First-principles data

crystal, space group, case, theory, remark, result, measured
SrI2 (strontium diiodide), Fm-3m, -, HSE06, -, theoretical energy gap 3.99 eV, -
half-Heusler lithium zinc arsenide, F-43m, at 4 GPa, GW (G0W0 from PBE), -, theoretical minimum direct band gap 1.784 eV, LiZnAs (F-43m) at ambient pressure: band gap 1.51 eV
In3BSb4, P-43m, -, GGA-PBEsol, -, D_calc 5.876 g cm⁻³; avg. NN distance rNN 2.524 Å; length of lattice vector a 6.198 Å; avg. NN distance at the B site (4 neighbors) 2.352 Å, -
CuI, Cmcm, -, PET-OMAD-S (machine-learned potential), -, volume per atom 23.5 Å³/atom, CuI (F-43m): volume 29.08 Å³/atom (diffraction)
AuCu3-type ScIn3, Pm-3m, -, GGA-PBEsol, doubtful, Fermi-surface average of vF 6.409 10⁵ m/s, -
ScYAl2N4, R3m, -, GGA-PBEsol, -, "lowest optical phonon frequency at Γ (imaginary shown as negative) 130.1 cm-1; lattice thermal conductivity at 300 K, averaged over x, y and z 7.629 W/mK; lattice thermal conductivity perpendicular to the c axis at 300 K 8.210 W/mK; κl,avg (300 K, no isotope scattering) 7.631 W/mK", -
Ti2Mo2CN, I-4m2, -, r²SCAN, without LO-TO splitting, highest-frequency Γ mode without LO–TO splitting 739 cm-1, -
CsAu (caesium auride), Pm-3m, -, GGA-PBEsol, -, VRH shear modulus G 8.24 GPa; Young's modulus (Voigt–Reuss–Hill average) 20.93 GPa; elastic stiffness c11 22.34 GPa; elastic stiffness c12 11.66 GPa; elastic stiffness c44 11.01 GPa, -
YP, Fm-3m, -, GGA-PBE, -, volume per atom 22.8 Å³/atom, volume 22.57 Å³/atom (diffraction)
CsCl-type ScZn, -, -, LDA, -, theoretical energy gap 0.00 eV, -
BN (boron nitride), P-6m2, at 1.5 GPa, rev-vdW-DF2, -, VRH shear modulus G 101.6 GPa; Young's modulus (Voigt–Reuss–Hill average) 249.3 GPa; elastic stiffness c11 919.5 GPa; elastic stiffness c12 212.6 GPa; elastic stiffness c13 0.94 GPa, "BN (cubic, F-43m) at ambient pressure: shear modulus 409 GPa; BN (phase not stated) at ambient pressure: Young's modulus 83 GPa (ceramic, hot pressed, about 5% porosity)"
Hf2TiC3, P-3m1, -, GGA-PBEsol, -, lowest optical phonon frequency at Γ (imaginary shown as negative) 125.6 cm-1; phonon contribution to the basal-plane electrical resistivity at 300 K 15.23 μΩ cm; phonon-limited resistivity along the c axis at 300 K 13.64 μΩ cm; electron-phonon coupling strength λ 0.212; electron MFP at 300 K 20.35 nm, -
half-Heusler TiNiGe, F-43m, -, WC, -, orientationally averaged effective hole mass (harmonic average) 0.864 mₑ, -
ScGaAl2N4, P-42m, "+3.6% biaxial strain in the (001) plane, other dimensions held", HSE06, -, theoretical minimum direct band gap 4.114 eV, -
rutile GeO2, P42/mnm, +1% biaxial strain in the (001) plane, r²SCAN, -, E(ε) − E(0) 2.135 meV per atom; ⟨σ∥⟩ (tension positive) 4.051 GPa, -
ScInAlN3, P3m1, -, GGA-PBE, -, lowest optical phonon frequency at Γ (imaginary shown as negative) 126.2 cm-1, -
YSn3, Pm-3m, on the lattice of YIn3, SevenNet-l3i5 (machine-learned potential), -, lowest optical phonon frequency at Γ (imaginary shown as negative) 57.56 cm-1, -
GaInAs2, I-42d, -, r²SCAN, -, elastic stiffness c33 97.57 GPa; elastic stiffness c44 47.98 GPa; VRH Poisson's ratio 0.263; calculated Vickers hardness (empirical relation) 5.588 GPa; longitudinal sound velocity vl (polycrystalline) 4.595 km/s; polycrystalline transverse sound velocity 2.607 km/s, -
Ti2RuAl, P4/mmm, on the lattice of Ti2RuCu, GGA-PBEsol, -, avg. NN distance rNN 2.613 Å; avg. NN distance at the Al site (8 neighbors) 2.673 Å, -
LiMgAs, F-43m, -, LDA+SOC, -, conduction-band effective mass 0.30 mₑ, -
LiIrAl2, Fm-3m, -, LDA, -, volume per atom 13.2 Å³/atom, volume 13.54 Å³/atom (diffraction)
NbFeSb (niobium iron antimonide), F-43m, -, LDA, -, volume per atom 16.7 Å³/atom, -
dolomite CaMgC2O6, R-3, at 12 GPa, GGA-PBEsol, -, volume per atom 9.6 Å³/atom, "CaMgC2O6 (R-3) at ambient pressure: volume 10.67 Å³/atom (297 K, diffraction)"
HfTaSi, Ima2, -, vdW-DF2, -, average DOS within approximately ±0.2 eV of the Fermi level 0.560 states/eV per atom, -
perovskite MgCNi3, -, -2% biaxial strain in the (001) plane, MACE-MPA-0 (machine-learned potential), -, volume per atom 10.8 Å³/atom, -
rock-salt caesium fluoride, Fm-3m, -, GGA-PBEsol, -, conduction-band effective mass 0.40 mₑ, -
TiMo2, I4/mmm, -, GGA-PBE, -, volume per atom 15.9 Å³/atom, -
InGaBN3, Imm2, -, GGA-PBEsol, -, theoretical energy gap 1.05 eV, -
Nb, Im-3m, -, LDA, -, average DOS within approximately ±0.2 eV of the Fermi level 1.538 states/eV per atom; Fermi-surface average of vF 5.551 10⁵ m/s, -
Nb4CN3, P4/mmm, -, r²SCAN, -, elastic stiffness c33 677.8 GPa; elastic stiffness c44 107.5 GPa; VRH Poisson's ratio 0.284; longitudinal sound velocity vl (polycrystalline) 8.097 km/s; polycrystalline transverse sound velocity 4.447 km/s; Debye temperature ΘD from the average sound velocity 666.3 K, -
HfTiN, Pmn21, -, BLYP, -, theoretical energy gap 0.00 eV, -
InAl2P2N, I-4m2, -, GGA-PBEsol, -, elastic stiffness c13 77.24 GPa; elastic stiffness c33 105.5 GPa; elastic stiffness c44 51.07 GPa; VRH Poisson's ratio 0.304; calculated Vickers hardness (empirical relation) 6.653 GPa; longitudinal sound velocity vl (polycrystalline) 6.383 km/s, -